DFT results

r²SCAN predicts that LaY in P63/mmc, No. 194 has an elastic shear modulus of 22 GPa and a modulus of elasticity of 51 GPa.
r2SCAN+U predicts that Ca3NiV12O32 in C2/m, No. 12 has an elastic shear modulus of 43 GPa and a modulus of elasticity of 109 GPa.
r²SCAN predicts that AuTi5N4 in R-3m, No. 166 has an elastic shear modulus of 125 GPa and a modulus of elasticity of 319 GPa.
r2SCAN+rVV10 predicts that chalcopyrite BeGeAs2 has an elastic shear modulus of 59 GPa and a modulus of elasticity of 141 GPa.
r²SCAN gives Ba4FeTaO8 in Cmmm, No. 65 an elastic shear modulus of 52 GPa and a modulus of elasticity of 134 GPa.
r²SCAN gives HfTi4N4 in I4/m, No. 87 an elastic shear modulus of 139 GPa and a modulus of elasticity of 351 GPa.
r²SCAN gives Co3O4 (cobaltosic oxide) in Fd-3m, No. 227 an elastic shear modulus of 90 GPa and a modulus of elasticity of 238 GPa. When it is measured, the shear modulus is 83.7 GPa (polycrystal, 295 K, resonant ultrasound spectroscopy) and the Young's modulus is 219 GPa (polycrystal, 295 K, resonant ultrasound spectroscopy).
r²SCAN gives Ta2NbRe in Fm-3m, No. 225 an elastic shear modulus of 75 GPa and a modulus of elasticity of 203 GPa.
r2SCAN+rVV10 gives HgZn4TeSe4 in I-4m2, No. 119 an elastic shear modulus of 24 GPa and a modulus of elasticity of 63 GPa.
r²SCAN gives MnV2TeO7 in P-1 an elastic shear modulus of 37 GPa and a modulus of elasticity of 94 GPa.
r²SCAN predicts that Zr2Ga3 in Fdd2, No. 43 has an elastic shear modulus of 75 GPa and a modulus of elasticity of 187 GPa.
r2SCAN+rVV10 predicts that Na6GaAs3 in P21/c has an elastic shear modulus of 20 GPa and a modulus of elasticity of 50 GPa.
r²SCAN predicts that Mn4Fe3Al in P4mm, No. 99 has an elastic shear modulus of 40 GPa and a modulus of elasticity of 106 GPa.
r2SCAN+rVV10 predicts that KPt2Se3 in P-3m1 has an elastic shear modulus of 16 GPa and a modulus of elasticity of 42 GPa.
r2SCAN+U predicts that Lu24Cu7NbO48 in P1 has an elastic shear modulus of 72 GPa and a modulus of elasticity of 188 GPa.
r²SCAN gives Ba2Sn3O8 in C2/m an elastic shear modulus of 37 GPa and a modulus of elasticity of 100 GPa.
r²SCAN predicts that LiGeBO4 in I-4 has an elastic shear modulus of 63 GPa and a modulus of elasticity of 156 GPa.
r2SCAN+rVV10 gives Sc4SbS3 in R-3m an elastic shear modulus of 58 GPa and a modulus of elasticity of 146 GPa.
r²SCAN gives HfNi2 in I4/mmm an elastic shear modulus of 32 GPa and a modulus of elasticity of 92 GPa.
r²SCAN predicts that La3SbN2 in Pmmn, No. 59 has an elastic shear modulus of 31 GPa and a modulus of elasticity of 81 GPa.
r²SCAN predicts that TaMoN in P4/nmm has an elastic shear modulus of 184 GPa and a modulus of elasticity of 465 GPa.
r2SCAN+U gives GdY3Fe4O12 in Pm, No. 6 an elastic shear modulus of 90 GPa and a modulus of elasticity of 234 GPa.
r²SCAN gives TiNb4C4 in C2/m an elastic shear modulus of 164 GPa and a modulus of elasticity of 401 GPa.
r²SCAN predicts that Ta3Ru4Cu in Im-3m, No. 229 has an elastic shear modulus of 114 GPa and a modulus of elasticity of 299 GPa.
r²SCAN gives LiZn2AlSe4 in I-42m, No. 121 an elastic shear modulus of 25 GPa and a modulus of elasticity of 65 GPa.
r²SCAN gives Lu4(Te4O10)(SO4)4 in P-1, No. 2 an elastic shear modulus of 27 GPa and a modulus of elasticity of 63 GPa.
r2SCAN+rVV10 predicts that half-Heusler LiInGe in F-43m has an elastic shear modulus of 42 GPa and a modulus of elasticity of 100 GPa.
r2SCAN+U predicts that brannerite-type zinc metavanadate has an elastic shear modulus of 38 GPa and a modulus of elasticity of 95 GPa.
r²SCAN predicts that Nb11Al4 in P2/m, No. 10 has an elastic shear modulus of 74 GPa and a modulus of elasticity of 193 GPa.
r²SCAN predicts that Zr5In3 in P63/mcm, No. 193 has an elastic shear modulus of 48 GPa and a modulus of elasticity of 124 GPa.
r²SCAN gives ZrGe2 (zirconium digermanide) in Fddd, No. 70 an elastic shear modulus of 88 GPa and a modulus of elasticity of 212 GPa.
r²SCAN predicts that MgPt2Ga2 in Pmmn, No. 59 has an elastic shear modulus of 38 GPa and a modulus of elasticity of 104 GPa.